First-principles data

We ran rev-vdW-DF2 on trigonal Mo2SeTe3 (P3m1) (at a pressure of 2 GPa) and found that its unit-cell edge length a is 3.446 Å, its cell length c is 13.44 Å, its volumetric mass density is 7.856 g/cm3, its average nearest-neighbor distance is 2.661 Å, its minimum first-shell coordination distance d_min of Te is 2.709 Å and its longest Te bond length in the first coordination shell is 2.721 Å.
We ran DFT (LDA) on CdMg5Te6 (C2) (+1% uniaxial strain along [010]) and found that its unit-cell edge length a is 7.184 Å, its unit cell dimension b is 4.247 Å, its cell length c is 20.34 Å, its volumetric mass density is 5.354 g/cm3, its average nearest-neighbor distance is 2.863 Å and its minimum first-shell coordination distance d_min of Cd is 2.796 Å.
We ran PBE+U on monoclinic Ni9Cd3O16 (C2) and found that its unit-cell edge length a is 8.252 Å, its unit cell dimension b is 8.129 Å, its cell length c is 9.308 Å and its angle between the a and c axes of the conventional cell is 90.40 degrees.
We ran PBE+D3(BJ) on trigonal Hg2Sb2Te5 (P-3m1) ((0001) in-plane biaxial strain of +1%) and found that its unit-cell edge length a is 4.363 Å, its cell length c is 16.26 Å, its volumetric mass density is 7.948 g/cm3, its average nearest-neighbor distance is 3.031 Å, its minimum first-shell coordination distance d_min of Hg is 3.028 Å and its longest Hg bond length in the first coordination shell is 3.054 Å.
We ran DFT-PBEsol on a sheet of In2GaSb3S9 and found that its unit-cell edge length a is 6.564 Å, its average nearest-neighbor distance is 2.567 Å and its thickness t measured between outermost atomic centres is 6.109 Å.
When monoclinic Na2LiCoF6 (P21/c) is calculated with PBE+U, the unit-cell edge length a is 5.402 Å, the unit cell dimension b is 5.528 Å, the cell length c is 9.380 Å and the angle between the a and c axes of the conventional cell is 124.6 degrees.
When Ga3Al5N3As5 (Cm) (+1% biaxial strain in the (100) plane) is calculated with DFT-PBEsol, the unit-cell edge length a is 23.19 Å, the unit cell dimension b is 3.849 Å, the cell length c is 6.702 Å, the volumetric mass density is 4.226 g/cm3, the average nearest-neighbor distance is 2.152 Å and the minimum first-shell coordination distance d_min of Ga is 1.937 Å.
When Ti3AlC2 (P63/mmc) (-1% biaxial strain in the (0001) plane) is calculated with DFT-PBEsol, the unit-cell edge length a is 3.021 Å, the cell length c is 18.60 Å, the volumetric mass density is 4.398 g/cm3, the average nearest-neighbor distance is 2.207 Å, the minimum first-shell coordination distance d_min of C is 2.051 Å and the longest C bond length in the first coordination shell is 2.166 Å. In experiments on unstrained Ti3AlC2 (P63/mmc), a = 3.084, c = 18.63 Å (powder, Powder XRD) and the density is 4.21 g/cm³.
When monoclinic Ge3Si3N8 (Pm) (under uniaxial strain of +3% in the [100] direction) is calculated with DFT-PBE, the unit-cell edge length a is 8.102 Å, the unit cell dimension b is 3.004 Å, the cell length c is 7.876 Å, the volumetric mass density is 4.175 g/cm3, the average nearest-neighbor distance is 1.776 Å and the minimum first-shell coordination distance d_min of Si is 1.739 Å.
When tetragonal Ni2AlFe (P4/mmm) (under uniaxial strain of +1.5% in the [001] direction) is calculated with DFT-PBE, the unit-cell edge length a is 2.658 Å, the cell length c is 6.676 Å, the volumetric mass density is 7.049 g/cm3, the average nearest-neighbor distance is 2.504 Å, the minimum first-shell coordination distance d_min of Fe is 2.534 Å and the longest Fe bond length in the first coordination shell is 2.658 Å.
When PdPt2Ni (Pmmm) (-3.6% uniaxial strain along [010]) is calculated with DFT-PBE, the unit-cell edge length a is 2.773 Å, the unit cell dimension b is 3.670 Å, the cell length c is 5.659 Å, the volumetric mass density is 16.01 g/cm3, the average nearest-neighbor distance is 2.681 Å and the minimum first-shell coordination distance d_min of Pd is 2.742 Å.
We ran rev-vdW-DF2 on monoclinic FeNbS4 (P2/m) (at a pressure of 3 GPa) and found that its unit-cell edge length a is 5.439 Å, its unit cell dimension b is 3.302 Å, its cell length c is 5.478 Å, its volumetric mass density is 4.677 g/cm3, its average nearest-neighbor distance is 2.316 Å and its mean distance d_avg of the 3 nearest atoms from the S site is 2.364 Å.
We ran PBE+D3(BJ) on tetragonal PdAs2 (I4/mmm) ((001) in-plane biaxial strain of -1.2%) and found that its unit-cell edge length a is 2.953 Å, its cell length c is 11.58 Å, its volumetric mass density is 8.426 g/cm3, its average nearest-neighbor distance is 2.704 Å, its minimum first-shell coordination distance d_min of Pd is 2.704 Å and its longest Pd bond length in the first coordination shell is 2.953 Å. When unstrained PdAs2 (pyrite, Pa-3) is measured, the density is 7.935 g/cm³ (298 K).
We ran PBE+D3(BJ) on monoclinic W4SSe7 (Pm) ((001) in-plane biaxial strain of -1%) and found that its unit-cell edge length a is 5.596 Å, its unit cell dimension b is 3.232 Å, its cell length c is 12.78 Å, its volumetric mass density is 9.487 g/cm3, its average nearest-neighbor distance is 2.497 Å and its minimum first-shell coordination distance d_min of W is 2.404 Å.
When Ag6GaSn (Pmm2) (+1.5% biaxial strain in the (001) plane) is calculated with DFT-PBEsol, the unit-cell edge length a is 4.753 Å, the unit cell dimension b is 5.938 Å, the cell length c is 4.964 Å, the volumetric mass density is 9.903 g/cm3, the average nearest-neighbor distance is 2.852 Å and the minimum first-shell coordination distance d_min of Sn is 2.895 Å.
When trigonal Pb2Bi2Se5 (P-3m1) ((0001) in-plane biaxial strain of -2%) is calculated with rev-vdW-DF2, the unit-cell edge length a is 4.162 Å, the cell length c is 17.13 Å, the volumetric mass density is 7.931 g/cm3, the average nearest-neighbor distance is 2.963 Å, the minimum first-shell coordination distance d_min of Pb is 3.040 Å and the longest Pb bond length in the first coordination shell is 3.050 Å. When unstrained Pb2Bi2Se5 (Pb2Bi2Se5 type, P-3m1) is measured, a = 4.22, c = 16.42 Å.